Simulation summary

formula	space group	system	lab value	theory	remark	result
CsCl-type ScAs	-	-	ScAs (Fm-3m): volume = 20.39 Å³/atom (diffraction)	GGA-PBEsol	-	average volume per atom 18.7 Å³/atom
Sn5CdTe6	C2/m	+1% uniaxial strain along [010]	-	HSE	-	calculated band gap 0.00 eV
VCd₃	#221	constrained to the NbCd₃ lattice	-	DFT-LDA	-	net spin moment 0.00 μ_B/atom
KPrS2	R-3m	-0.8% biaxial strain in the (0001) plane	-	r²SCAN	doubtful: the cells may be in different spin or electronic states, so their differences needn't come from the stated change	mean density of states in a window of roughly ±0.2 eV centred on EF 2.091 states/eV per atom; Fermi-surface average of vF 0.440 10⁵ m/s